DFT results

With RPBE//rev-vdW-DF2, we obtain for triclinic WO3 (space group P-1) (remark: not checked against measurements; has imaginary modes) an energy of formation of -2.0 eV per atom. In the lab, it shows a formation enthalpy of -843 kJ/mol, or -2.18 eV/atom (triclinic).
Calculations on CdCl2-type NiCl2 with RPBE//rev-vdW-DF2 (remark: not checked against measurements; open d shells are described poorly without a U) yield an energy of formation of -0.6 eV per atom. Experiment gives it a formation enthalpy of -75.5 kcal/mol (298 K).
With RPBE//rev-vdW-DF2, we obtain for MoO2Br2 (space group Cc) (remark: not checked against measurements; has imaginary modes) an energy of formation (from solid Mo and O₂ gas and Br₂ gas) of -1.2 eV per atom.
With rev-vdW-DF2, we obtain for MnP-type NiSi an energy of formation of -0.5 eV per atom. In the lab, it shows a formation enthalpy of -86.1 kJ/mol (298 K).
Calculations on CsCl-type IrAl with rev-vdW-DF2 yield an energy of formation of -0.9 eV per atom. Measurements on it find a formation enthalpy of -185 kJ/mol, or -0.961 eV per atom (give or take 0.018, by direct synthesis calorimetry).
With rev-vdW-DF2, we obtain for HfBr3 (space group P63/mcm) (remark: not checked against measurements; has imaginary modes; open d shells are described poorly without a U) an energy of formation (from solid Hf and Br₂ gas) of -1.5 eV per atom.
Calculations on MoO2Cl2 (space group Cc) with RPBE//rev-vdW-DF2 (remark: not checked against measurements; has imaginary modes) yield an energy of formation (from solid Mo and O₂ gas and Cl₂ gas) of -1.4 eV per atom.
Calculations on NbI4 (space group Cmc21) with r2SCAN+rVV10//rev-vdW-DF2 (remark: not checked against measurements) yield an energy of formation (from solid Nb and I₂ gas) of -0.9 eV per atom.
Calculations on Pd5Al3 (space group Pbam) with RPBE//rev-vdW-DF2 (remark: counts from a falsely ferromagnetic state of an element) yield an energy of formation of -0.8 eV per atom.
With rev-vdW-DF2, we obtain for monoclinic ZrO2 (space group P21/c) (remark: not checked against measurements) an energy of formation of -3.6 eV per atom. In experiments on it, the formation enthalpy is -261.5 kcal/mol, or -3.78 eV/atom (monoclinic, 298 K).
With rev-vdW-DF2, we obtain for α-Ta5Si3 (space group I4/mcm) an energy of formation of -0.6 eV per atom. Experimentally, Ta5Si3 (I4/mcm) has a formation enthalpy of -76 kcal/mol (298 K).
Calculations on Nb5B6 (space group Cmmm) with rev-vdW-DF2 (remark: not checked against measurements) yield an energy of formation of -0.8 eV per atom.
Calculations on V5P3 (space group P63/mcm) with rev-vdW-DF2 (remark: not checked against measurements) yield an energy of formation (from solid V and black phosphorus) of -0.8 eV per atom.